First-principles data

- ScOF [F-43m]: PBEsol mean atomic volume 11 Å3/atom [experimental value: ScOF (P21/c): volume = 11.46 Å³/atom (diffraction)]
- ordered Sn0.25Si0.75 [P-6m2, #187], uniaxial strain ∥ [0001]: +1%: r2SCAN mean atomic volume 24 Å3/atom
- Ag1 Mg4 Rh1 [P4/mmm, #123]: r2SCAN mean atomic volume 18 Å3/atom
- Hf1 Nb3 S6 [R-3, #148]: PBEsol mean atomic volume 20 Å3/atom
- kesterite-type Ag2ZnGeSe4: PBEsol+D3(BJ) mean atomic volume 23 Å3/atom
- ordered LiTa0.5Nb2.5O8 [P1, #1]: r2SCAN mean atomic volume 11 Å3/atom
- Ba1 P2 V2 [I4/mmm, #139]: PBEsol mean atomic volume 19 Å3/atom
- Ge1 Ni1 Ti1 [P-62m, #189]: MACE-MPA-0 (machine-learned potential) mean atomic volume 14 Å3/atom